Simulation summary

We ran DFT (r2SCAN) on W substituting for Cr in Rb3Cr2Cl9 (P63/mmc) (1 in 4) and found that its largest local magnetic moment (spin contribution) is 2.648 μB.
When a (001)-oriented beta-TaNO surface (P21/c, No. 14) (5.1 Å thick film) is calculated with SCAN (remark: doubtful: it includes the strain energy of another functional's geometry), the surface energy σ is 1.57 J/m^2.
When a (110)-oriented InSc2N3 surface (I4/mmm, No. 139) (6.9 Å thick film) is calculated with DFT (PBE), the ⟨d_NN⟩ is 2.216 Å, the vertical distance between the film's topmost and bottommost nuclei is 4.679 Å and the smallest interatomic separation is 2.179 Å.
When BiInAg (Imm2, No. 44) is calculated with DFT (PBEsol), the min. optical phonon freq. at Γ (imag. as negative) is 33.96 cm⁻¹.
We ran DFT (PBE) on RuNiSi2 (Pmn21) (remark: without LO-TO splitting) and found that its highest optical phonon frequency at Γ is 495 cm⁻¹.
We ran DFT (LDA) on a (001)-oriented Cu3Ni2 surface (C2/m, No. 12) (7.9 Å thick film) and found that its work function is 4.83 eV.
When a (110)-oriented AgTi2 surface (I4/mmm, No. 139) (4.0 Å thick film) is calculated with DFT (PBE) (remark: doubtful: it includes the strain energy of another functional's geometry), the surface energy σ is 1.68 J/m^2.
When a (110)-oriented Mo3W2Ta2 surface (C2/m, No. 12) (8.7 Å thick film) is calculated with DFT (r2SCAN), the density of states N(E) averaged over approximately E_F ± 0.2 eV is 0.708 states/eV per atom.
When the (001) surface of CrSi (P213) (11.4 Å film) is calculated with DFT (PBEsol) (remark: doubtful), the surface energy σ is 2.54 J/m^2.
We ran DFT (LDA) on a sheet of Ti2HgZnO4Cl4 (remark: doubtful) and found that its CBM depth below vacuum is 5.69 eV.
When a (100)-oriented ordered Si1.5Ge0.5C surface (C2, No. 5) (5.1 Å thick film) is calculated with PET-OMat-S (machine-learned potential), the surface energy σ is 0.97 J/m^2.
We ran DFT (PBEsol) on ordered Hf0.25Zr0.75O2 (P-4m2, No. 115) and found that its cell parameter a is 3.578 Å and its lattice constant c is 10.33 Å.
We ran DFT (r2SCAN) on Ga2InAl3As6 (P1, No. 1) and found that its mass density is 4.586 g/cm^3, its ⟨d_NN⟩ is 2.465 Å, its cell parameter a is 7.033 Å, its b-axis length is 7.033 Å, its lattice constant c is 7.034 Å and its mean separation ⟨d⟩ between indium and its 4 closest neighbors is 2.614 Å.
When Bi2AuAgK4 (C2/m, No. 12) is calculated with DFT (r2SCAN), the harmonic mean of the directional hole effective masses is 1.246 m₀.
We ran DFT (PBE) on cubic tin monotelluride and found that its atomic volume is 33.0 Å^3/atom. When it is measured, the volume is 31.55 Å³/atom (diffraction).
We ran DFT (PBEsol) on a (11-20)-oriented CrAgSeTe surface (R3m, No. 160) (8.6 Å thick film) and found that its net magnetization is 0.75 Bohr magnetons per atom.
When V_Te^0 (next to 3 Sb and 3 Sn) in a sheet of BiSnSbTe4 (supercell of 28 atoms) is calculated with DFT (PBE), the thickness t measured between outermost atomic centres is 11.14 Å, the mean outward displacement of first-shell atoms from the defect site is -0.109 Å and the maximum displacement of a host atom from its unrelaxed position is 0.281 Å.
When Co12NbTaTi2 (I4/mmm, No. 139) is calculated with PW91, the density of states N(E) averaged over approximately E_F ± 0.4 eV is 1.147 states/eV per atom.
When a sheet of WMo2Te6 is calculated with DFT (PBEsol), the CBM depth below vacuum is 3.72 eV.
We ran DFT (PBE) on Fe_Co in NiCo2Si6 (P-3m1, No. 164) (with 25% iron) and found that its density of states N(E) averaged over approximately E_F ± 0.4 eV is 0.323 states/eV per atom.
When V_Nb^0 in NbTi2N3 (I4/mmm, No. 139) (supercell of 30 atoms) is calculated with DFT (PBE), the mean outward displacement of first-shell atoms from the defect site is 0.023 Å and the maximum displacement of a host atom from its unrelaxed position is 0.121 Å.
When a (11-20)-oriented ordered ZnS0.75Se0.25 surface (P3m1, No. 156) (9.6 Å thick film) is calculated with DFT (PBEsol), the calculated band-gap energy is 2.34 eV.
We ran DFT (PBE) on V_Al^0 in ordered Ga0.75Al0.25P (Pmm2, No. 25) (relative to the pure elements, supercell of 32 atoms) (remark: doubtful: it includes the strain energy of another functional's geometry) and found that its ΔE_f is 4.60 eV.
We ran DFT (r2SCAN) on Bi_Sn in rock-salt tin antimonide (on 1 of 16 sublattice sites) (remark: doubtful) and found that its substitution energy E_sub is 0.03 eV.
When ZnCd3Te2Se2 (Cmm2, No. 35) is calculated with MACE-MPA-0+D3(BJ) (machine-learned potential), the atomic volume is 30.1 Å^3/atom.
We ran PBE+D3(BJ) on a (11-20)-oriented ordered AlP0.75As0.25 surface (R3m, No. 160) (3.9 Å thick film) and found that its CBM depth below vacuum is 3.74 eV.
When a (100)-oriented MgKAs surface (P4/nmm, No. 129) (4.6 Å thick film) is calculated with RPBE, the CBM depth below vacuum is 0.77 eV.
When a sheet of bismuth telluride chloride (BiTeCl) (P63mc, No. 186) (number of layers: 1) is calculated with DFT (LDA) (remark: doubtful: it includes the strain energy of another functional's geometry), the heat of formation is -0.58 eV per atom.
We ran DFT (PBE) on Ni2Pd (P-3m1, No. 164) and found that its net magnetization is 0.56 Bohr magnetons per atom.
We ran DFT (LDA) on a (11-20)-oriented surface of niobium subcarbide (Nb2C) (P-3m1, No. 164) (7.8 Å thick film) and found that its work function is 3.24 eV.
We ran DFT (LDA) on V_Cu^0 in Cu4YLi (F-43m, No. 216) (relative to the pure elements, supercell of 24 atoms) (remark: doubtful: it includes the strain energy of another functional's geometry) and found that its ΔE_f is 1.51 eV.
When HfGe2N4 (Fd-3m, No. 227) is calculated with BLYP, the harmonic mean of the directional hole effective masses is 0.919 m₀.